Computed values

According to r2SCAN+SOC, SiGeSb (P-3m1) has a calculated bandgap of 0.00 eV.

At the r2SCAN+SOC level, In3SbTe2 (Immm) (external pressure of 0.5 GPa) shows a calculated bandgap of 0.00 eV.

According to MGGAC, Ba3As5PN8O6 (P1) has a calculated bandgap of 4.31 eV.

According to HSE06, Mg2BeS3 (Cc) (+1.5% [010]/[001] shear strain) has a calculated bandgap of 4.39 eV.

At the HSE06+D3(BJ) level, Sn5GeAs6 (Cm) shows a calculated bandgap of 0.58 eV.

According to HSE06, Ta5Ru3 (P4/mmm) has a calculated bandgap of 0.00 eV.

At the N12 level, Y2C3N6 (C2/m) (-2.4% (001) biaxial strain) shows a calculated bandgap of 2.42 eV.

According to HSE06, Ta2Nb2AsP3 (Pmm2) has a calculated bandgap of 0.00 eV.

In experiments on unstrained PtAl2 (Fm-3m), the band gap is 0 eV (a metal, no gap). According to r2SCAN+rVV10, fluorite-type PtAl2 (Fm-3m) (+3.38% shear strain between [001] and [110]) has a calculated bandgap of 0.00 eV.

At the HSE06 level, La2Rh2Ag (P2/m) (+2.4% equibiaxial strain in (001), other strain components zero) shows a calculated bandgap of 0.00 eV.

According to r²SCAN, Ti5W (Cmmm) has a calculated bandgap of 0.00 eV.

Experiment gives GaTe0.5Se0.5 (alloy, monoclinic, C2/m) a band gap of 1.8 eV (nanostructure, photoluminescence). At the HSE06 level, ordered GaTe0.5Se0.5 (R-3m) (+1.5% [11-20]/[1-100] shear strain) shows a calculated bandgap of 0.00 eV.

At the HSEsol+SOC level, BaCu2In (R-3m) shows a calculated bandgap of 0.00 eV.

At the HSE06 level, Mg4ZnCdSe6 (P1) shows a calculated bandgap of 3.04 eV.

According to HISS+SOC, ordered In0.25Ga0.625Al0.125As (P3m1) (lattice fixed to that of In2Ga5AlP8) has a calculated bandgap of 1.20 eV.

According to TASK, LiZnAsO4 (I-4) has a calculated bandgap of 5.05 eV.

At the LDA level, Ag2LaAs2 (P-3m1) shows a calculated bandgap of 0.00 eV.

According to HSE06, Cu4AlGaS6 (Cm) (+2.4% biaxial strain in the (001) plane) has a calculated bandgap of 0.00 eV.

At the mBEEF level, CaLa2ZrO6 (R3) (lattice fixed to that of SrLa2ZrO6) shows a calculated bandgap of 4.83 eV.

At the r²SCAN level, YBiOS2 (Ima2) shows a calculated bandgap of 1.94 eV.

According to HISS, Ca4ZnHg3As4 (P1) has a calculated bandgap of 0.95 eV.

As measured, S (Fddd) has a band gap of 2.65 eV (298 K). At the HSE06+D3 level, S (Cmme) shows a calculated bandgap of 1.85 eV.

At the OFR2 level, Hg2PbGeP4 (I-4) shows a calculated bandgap of 0.00 eV.

When AgAlS2 (chalcopyrite, I-42d) is measured, the band gap is 3.13 eV. According to HISS, AgAlS2 (R-3m) has a calculated bandgap of 3.00 eV.

At the LDA level, Ga2AlNP2 (Imm2) shows a calculated bandgap of 0.36 eV.

At the BEEF-vdW level, MgAg2Sn (P4/mmm) shows a calculated bandgap of 0.00 eV.

At the HSE06 level, ordered Zr0.5Ti0.5Ta2Mo3 (C2/m) shows a calculated bandgap of 0.00 eV.

At the LDA level, BaNi3 (R-3m) (+2% uniaxial strain along [0001]) shows a calculated bandgap of 0.00 eV.

At the HSE06 level, AuAlS2 (C2/c) (+1.5% biaxial strain in the (001) plane, other dimensions held) shows a calculated bandgap of 1.62 eV.

At the HSE12+SOC level, RbLi2VO4 (I-42m) shows a calculated bandgap of 5.79 eV.

According to HSEsol, TaTi5C3 (P31m) has a calculated bandgap of 0.00 eV.

According to DSH, AgInSeTe (Cc) has a calculated bandgap of 1.23 eV.